Calculated properties

Formula & Symmetry & System & Functional & Remark & Result & observed \\
\hline
Zn₃HgSeSTe₂ & P3m1, No. 156 & - & Stillinger-Weber (force field) & - & elastic modulus C44 23.17 GPa & - \\
WMoNi₆ & P6̄m2, No. 187 & - & MACE-MPA-0 (machine-learned potential) & - & elastic modulus C44 75.98 GPa; Poisson's ratio νH in the Hill approximation 0.315; aggregate compressional wave velocity VP 5.468 km s⁻¹; S-wave velocity of the polycrystalline material 2.842 km s⁻¹; Debye temperature (elastic) 413.9 K & - \\
Cd₅PbSe₆ & P3̄m1, No. 164 & - & PET-OMAD-S (machine-learned potential) & - & elastic modulus C44 32.85 GPa & - \\
Fe₅Co₆Pt₂Ni & P4mm, No. 99 & - & EAM (force field) & - & elastic modulus C44 126.0 GPa & - \\
EuPd₂PAs & P4mm, No. 99 & - & SevenNet-l3i5 (machine-learned potential) & - & elastic modulus C44 25.21 GPa & - \\
Cu₂AuIn₂ & P3m1, No. 156 & - & PET-OMat-S (machine-learned potential) & - & elastic modulus C44 22.92 GPa & - \\
Mg₅S₂Se₃ & I4̄m2, No. 119 & - & PET-OMat-S (machine-learned potential) & - & elastic modulus C44 23.58 GPa; Poisson's ratio νH in the Hill approximation 0.348; aggregate compressional wave velocity VP 5.069 km s⁻¹; S-wave velocity of the polycrystalline material 2.449 km s⁻¹; Debye temperature (elastic) 278.9 K & - \\
LaZn & Pm3̄m, No. 221 & cell parameters taken from YZn & PBEsol & - & elastic modulus C44 56.36 GPa; Poisson's ratio νH in the Hill approximation 0.356 & - \\
VCr₂AlO₆ & R3, No. 146 & - & PBE & not the ground state & elastic modulus C44 123.2 GPa; maximum site-projected spin moment 2.438 μB & - \\
CuMgSe₂ & R3m, No. 160 & - & PET-OMat-S (machine-learned potential) & - & elastic modulus C44 5.83 GPa; Poisson's ratio νH in the Hill approximation 0.409; aggregate compressional wave velocity VP 3.909 km s⁻¹; S-wave velocity of the polycrystalline material 1.531 km s⁻¹; Debye temperature (elastic) 179.7 K & - \\
IrCo3GeSi3 & R3 & - & PBEsol & doubtful & elastic modulus C44 99.00 GPa; Poisson's ratio νH in the Hill approximation 0.315; aggregate compressional wave velocity VP 6.248 km s⁻¹; S-wave velocity of the polycrystalline material 3.248 km s⁻¹; Debye temperature (elastic) 477.8 K & - \\
HfSi₅N₈ & I4̄, No. 82 & - & PET-OMat-S (machine-learned potential) & - & elastic modulus C44 133.2 GPa; Poisson's ratio νH in the Hill approximation 0.370 & - \\
bcc molybdenum & - & - & r2SCAN & - & elastic modulus C44 106.1 GPa; Poisson's ratio νH in the Hill approximation 0.299; aggregate compressional wave velocity VP 6.600 km s⁻¹; S-wave velocity of the polycrystalline material 3.535 km s⁻¹; Debye temperature (elastic) 469.4 K & C44 = 110 GPa (bcc), Poisson's ratio = 0.32 (isotropic), longitudinal speed of sound = 6.29 km/s (293 K), transverse speed of sound = 3.35 km/s (polycrystal, 295 K), Debye temperature = 459 K \\
Al₂SeS & R3m, No. 160 & - & MACE-MPA-0+D3(BJ) (machine-learned potential) & - & elastic modulus C44 12.96 GPa & - \\
ScAlSe₃ & P6₃/mmc, No. 194 & - & SevenNet-l3i5 (machine-learned potential) & - & elastic modulus C44 35.31 GPa & - \\
PdPt & P4/mmm, No. 123 & cell parameters taken from PdNi & EAM (force field) & - & elastic modulus C44 141.3 GPa; Poisson's ratio νH in the Hill approximation 0.403; aggregate compressional wave velocity VP 5.286 km s⁻¹; S-wave velocity of the polycrystalline material 2.130 km s⁻¹; Debye temperature (elastic) 304.4 K & - \\
ScGaN₂ & P4/mmm, No. 123 & - & PBE & doubtful & elastic modulus C44 149.0 GPa; Poisson's ratio νH in the Hill approximation 0.223; aggregate compressional wave velocity VP 8.136 km s⁻¹; S-wave velocity of the polycrystalline material 4.856 km s⁻¹; Debye temperature (elastic) 724.4 K & - \\
ScGaGeO & R3̄m, No. 166 & - & MACE-MPA-0 (machine-learned potential) & doubtful: it relaxed to a cell whose proportions differ from the given one's by over 8% & elastic modulus C44 51.79 GPa; Poisson's ratio νH in the Hill approximation 0.366; aggregate compressional wave velocity VP 5.104 km s⁻¹; S-wave velocity of the polycrystalline material 2.343 km s⁻¹; Debye temperature (elastic) 307.4 K & - \\
PbSi₂ & P3m1, No. 156 & cell parameters taken from SnSi₂ & PET-OMat-S (machine-learned potential) & - & elastic modulus C44 25.34 GPa & - \\
niobium phosphide & I4₁md, No. 109 & - & LDA & - & elastic modulus C44 103.3 GPa; Poisson's ratio νH in the Hill approximation 0.270; aggregate compressional wave velocity VP 7.343 km s⁻¹; S-wave velocity of the polycrystalline material 4.124 km s⁻¹; Debye temperature (elastic) 550.2 K & C44 = 109 GPa (tetragonal non-centrosymmetric, single crystal, 77 K, ultrasound pulse-echo) \\
In₂Ga₂AsBi₃ & R3m, No. 160 & - & PBE+D3(BJ) & - & elastic modulus C44 17.58 GPa; Poisson's ratio νH in the Hill approximation 0.333; aggregate compressional wave velocity VP 3.037 km s⁻¹; S-wave velocity of the polycrystalline material 1.519 km s⁻¹; Debye temperature (elastic) 158.0 K & - \\
Mg4SiGe & P4/mmm & - & PBE & - & elastic modulus C44 43.25 GPa; Poisson's ratio νH in the Hill approximation 0.174; aggregate compressional wave velocity VP 6.716 km s⁻¹; S-wave velocity of the polycrystalline material 4.220 km s⁻¹; Debye temperature (elastic) 492.9 K & - \\
InBSb₂ & P4̄m2, No. 115 & - & PET-OMat-S (machine-learned potential) & - & elastic modulus C44 33.73 GPa; Poisson's ratio νH in the Hill approximation 0.322; hardness (Vickers, empirical estimate) 3.371 GPa; aggregate compressional wave velocity VP 3.837 km s⁻¹; S-wave velocity of the polycrystalline material 1.965 km s⁻¹; Debye temperature (elastic) 219.8 K & - \\
ZrPCl & P3m1, No. 156 & - & PET-OMAD-S+D3(BJ) (machine-learned potential) & - & elastic modulus C44 12.74 GPa; Poisson's ratio νH in the Hill approximation 0.235 & - \\